At the the Bethe-Salpeter equation (on r2SCAN's bands) level, BiF₃ (bismuth(III) fluoride) in No. 225 shows an E_b^BSE (lowest singlet exciton) of 0.405 eV, an E(first bright exciton) − E(S_1) of 0.000 meV, a total oscillator strength per unit volume of the lowest-energy bright exciton of 21.45 per nm³, a lowest bright exciton oscillator strength for optimally polarised light of 21.5 per nm³ and a singlet–triplet energy gap ΔE_ST of 87.3 meV.
According to rev-vdW-DF2, Na₂MgGeS₄ in No. 82 has a density of 2.37 g/cc and an E_compound − E_competing phases of 24 meV/atom.
According to r²SCAN, β-mercury(II) chromate has a static relative permittivity ε_s entering the polaron model of 10.4.
At the r2SCAN, of the electrons alone, at long wavelengths level, Na₇Zn₃Cl₁₃ in No. 173 shows a refractive index n of 1.547 and a birefringence Δn of 0.020.
According to r2SCAN+rVV10, Ba4Sb3Te5F7 in P3m1 has a net magnetic moment μ of 0.00 μB/atom.
At the rev-vdW-DF2 level, Na₃AgS₂ in No. 72 shows a density of 2.88 g/cc and an E_compound − E_competing phases of -7 meV/atom.
According to anisotropic Eliashberg theory in r2SCAN, Ti5ON4 in Immm has a Tc within anisotropic Migdal-Eliashberg theory at the r2SCAN level of 24.3 K.
At the r2SCAN+rVV10 level, K2Se3 in Cmc21 shows a volume per atom of 29.8 A^3/atom. In the lab, it shows a volume of 30.89 Å³/atom (diffraction).
According to r²SCAN, Pb₇GeS₈ in No. 198 has an electronic contribution to the dielectric constant of 11.10.
According to r2SCAN+rVV10, Sr2Ca3In2N3 in Cmmm has a volume per atom of 22.3 A^3/atom.
According to r²SCAN, α-cuprous tetrachloroaluminate has an electronic contribution to the dielectric constant of 2.92, a wavenumber of the softest optical phonon of 52 1/cm, a max. Gamma-point phonon frequency (incl. LO/TO splitting) of 510 1/cm and a frequency of Cu vibrating in phase with its periodic images of 108 1/cm.
According to r2SCAN+rVV10, NaAlSeS in No. 33 has an E_f of -1.30 eV/atom.